Computed values

A neutral Cl_{Se} center in C3Se2Cl4 (P21/m) (36-atom cell, from the pure elements) was studied in rVV10, where its defect formation energy equals 0.78 eV.

Within DFT (r2SCAN), Rb2NaLiTe2 (P-4m2) is found to have a volume of 35.2 Å³ per atom.

A Sn_{Al} center (site 1 of 3) in GaAlPSb (Pm) (1 in 12) was studied in r2SCAN+D3(BJ)-ATM+SOC (remark: doubtful: it includes the strain energy of another functional's geometry), where its substitution energy equals 1.81 eV.

Within hybrid DFT (HSE06), ordered In0.6Ga0.4N (R3m) (remark: doubtful: it includes the strain energy of another functional's geometry) is found to have an energy of formation of -0.09 eV per atom.

Within HSE06+D3(BJ), a Bi_{Te} center (site 1 of 3) in a sheet of Pt4S2Se3Te3 (1 in 6) is found to have a calculated gap between filled and empty levels of 0.000 eV.

Zr2PtSi2 (100) (Immm) (3.8 Å film) was studied in HSE12, where its calculated band gap equals 0.00 eV.

Within hybrid DFT (HSE06), Fe2Co (P-3m1) is found to have a calculated band gap of 0.00 eV.

Within rVV10, a sheet of Ga2TeS (P63mc) (1 layer) is found to have a mean electron mass of 0.19 electron masses.

Within MS-PBEl, CoPdZn6 (P4/mmm) is found to have a density of states within about 0.4 eV of the Fermi level of 0.468 states/eV per atom.

A P_{Te} center (site 3 of 4) in Cd5ZnS2Te4 (P1) (1 in 8) was studied in DFT (PBEsol), where its substitution energy equals 1.25 eV.

Within PET-OMat-S (machine-learned potential), ZrPdSi (P-62m) (remark: without LO-TO splitting) is found to have a top optical phonon of 345 cm⁻¹.

In experiments on TlBr (Pm-3m), the smallest direct gap is 3.05 eV (optical). Within r2SCAN+rVV10+SOC, TlBr (P63/mmc) is found to have a calculated smallest direct gap of 1.885 eV.

A neutral V_{Al} center (site 1 of 2) in Sc3Ga3Al2N8 (P-4) (32-atom cell, from the pure elements) was studied in DFT (PBEsol) (remark: doubtful: the cell, or its vacuum, may be too small for this result), where its defect formation energy equals 9.06 eV.

Nb substituting for Te in Fr4TeO5 (I4) (1 in 4) was studied in DD-RSH-CAM, where its net spin moment of the cell equals 1 μB.

A P_{N} center (site 2 of 3) in Nb6CN5 (P-6m2) (1 in 20) was studied in hybrid DFT (HSE06), where its density of states within about 0.4 eV of the Fermi level equals 0.219 states/eV per atom.

A neutral Nb_{Ir} center in NbIrNi4 (F-43m) (24-atom cell, from the pure elements) was studied in rVV10 (remark: doubtful: it includes the strain energy of another functional's geometry), where its defect formation energy equals 0.40 eV.

V7Zn (R-3m) was studied in DFT (r2SCAN), where its lattice constant a equals 8.541 Å and its lattice constant c equals 10.11 Å.

MgHg2Se2S (P1) was studied in N12, where its energy of mixing from MgHg2S3 and MgHg2Se3 in the Cm structure equals -0.032 meV/atom.

Within DFT (PBEsol), a (001) film of MgCu4P2 (about 9 Å thick (on the ordered crystal's own axes), with Ca for the outermost Mg) is found to have a mean distance to the nearest neighbour of 2.315 Å, a height between the outermost atoms of 7.699 Å and a distance from a replaced site to the nearest atom of the rest of the film of 2.737 Å.

Zr2N2BrI (Pmm2) was studied in r2SCAN+D3(BJ), where its volume equals 22.9 Å³ per atom.

Na5AuCl4 (C2/m) was studied in hybrid DFT (HSE06), where its energy of formation equals -1.53 eV per atom.

Zr2NbAu (110) (P4/mmm) (7.3 Å film) was studied in HSE03, where its density of states within about 0.2 eV of the Fermi level equals 1.085 states/eV per atom.

In the lab, undoped LiNbO3 (R3c) shows a band gap of 4.0 eV (approximate). A Se_{Nb} center in ferroelectric LiNbO3 (1 in 8) was studied in DFT (PBEsol), where its calculated widest gap near the Fermi level equals 1.920 eV and its calculated gap between filled and empty levels equals 0.000 eV.

Within mBEEF, a neutral B_{i} center in Ta2VN3 (P-6m2) (24-atom cell, from the pure elements) (remark: doubtful: it includes the strain energy of another functional's geometry) is found to have a defect formation energy of 5.58 eV.

Within optPBE-vdW, Mg2FeGa3 (Cmcm) is found to have a density of states within about 0.4 eV of the Fermi level of 0.449 states/eV per atom, a spin polarisation near the Fermi level of -15.23 % and a largest spin moment on one atom of 1.552 μB.

Experiment gives undoped AgAlO2 (Pna21) a band gap of 2.95 eV (powder). Within hybrid DFT (HSE06), Ru substituting for Ag in AgAlO2 (P63/mmc) (1 in 8) is found to have a calculated widest gap near the Fermi level of 0.325 eV, a calculated gap between filled and empty levels of 0.069 eV, a net spin moment of the cell of 3 μB and a largest spin moment on one atom of 1.835 μB.

BaAg2SnS2Se2 (100) (C2) (12.3 Å film) was studied in r2SCAN+SOC (remark: doubtful: it includes the strain energy of another functional's geometry), where its surface energy equals 0.30 J/m².

HfTiCu3 (P4/nmm) was studied in hybrid DFT (HSE06), where its calculated band gap equals 0.00 eV.

Within DFT (PBEsol), a neutral Pd_{S} center in beta-Mn-type Pd3Ag2S (24-atom cell) is found to have a density of states within about 0.4 eV of the Fermi level of 0.421 states/eV per atom.

Ti substituting for Ta in Ta2VRh (P42/mmc) (1 in 16) was studied in DFT (PBEsol), where its substitution energy equals -0.42 eV.

RbHgF2Br (P21/m) was studied in DFT (PBEsol), where its bulk modulus equals 10 GPa.

Within r2SCAN+rVV10, Mn substituting for Fe in H2FePO5 (C2/c) (1 in 4) (remark: not the ground state; doubtful: the cell isn't fully relaxed) is found to have a substitution energy of -1.38 eV.